First-principles data

| crystal | symmetry | case | theory | volume [Å3/atom] | expt. |
|---|---|---|---|---|---|
| antiperovskite Ni3GaC | - | - | PBEsol | 10.4 | - |
| CrMnTe2 | R3m | - | PBE | 31.4 | - |
| GaAl3P2As2 | Pm | under biaxial strain of -1% in the (001) plane | PET-OMat-S (machine-learned potential) | 21.9 | - |
| PtAl2 | I4/mmm | - | PET-OMat-S (machine-learned potential) | 15.3 | PtAl2 (Fm-3m): volume 17.20 Å³/atom (diffraction) |
| Si3GeO8 | P1 | - | r2SCAN | 17.5 | - |
| KGdCr2O6 | P4/mmm | under biaxial strain of -3% in the (001) plane | PET-OMat-S (machine-learned potential) | 11.0 | - |
| ZnPbS2 | P4mm | - | LDA | 21.2 | - |
| Ag2CuSn | Pmn2_1 | - | PET-OMAD-S (machine-learned potential) | 16.7 | - |
| GdBi2O4I | P4/mmm | at 6 GPa | PBEsol | 16.9 | GdBi2O4I (P4/mmm) at ambient pressure: volume 18.45 Å³/atom (diffraction) |
| SrHg2Si2 | Imm2 | under biaxial strain of +1.2% in the (001) plane | PBE | 24.3 | - |
| Ag2CaH2Cl2 | P4/mmm | - | r2SCAN+D3(BJ) | 20.6 | - |
| Ti3Mo2Cu5 | P3m1 | under an applied pressure of 5 GPa | PBEsol | 13.4 | - |
| Eu2IrZn2Al9 | Cmcm | - | PBE+U | 18.5 | - |
| Sn3Ge3Si2 | P3m1 | - | PBE | 27.3 | - |
| SnSi3 | R3m | - | GFN1-xTB (tight binding) | 24.1 | - |
| Hg6SSe3Te2 | P3m1 | - | PET-OMat-S+D3(BJ) (machine-learned potential) | 30.8 | - |
| HfTa4C5 (tetratantalum hafnium pentacarbide) | C2/m | -2.4% axial strain in the [010] direction | PBEsol | 11.0 | - |
| Zn5Se4Te | I-4m2 | - | Stillinger-Weber (force field) | 24.0 | - |
| MgZnO2 | P3m1 | - | LDA | 11.5 | - |
| HgCd3S3Se | P3m1 | - | AM05 | 26.1 | - |
| 3C-carborundum | - | under biaxial strain of -1% in the (001) plane | Tersoff (force field) | 10.2 | unstrained SiC (F-43m): volume 10.35 Å³/atom (diffraction) |
| CdAg | Pm-3m | - | SevenNet-l3i5 (machine-learned potential) | 19.6 | volume 18.46 Å³/atom (diffraction) |
| Fe10Bi4As | R-3m | - | PBE | 18.1 | - |
| hcp copper | P6_3/mmc | - | CHGNet 0.3.0 (machine-learned potential) | 11.8 | Cu (Fm-3m): volume 11.79 Å³/atom (293 K, diffraction) |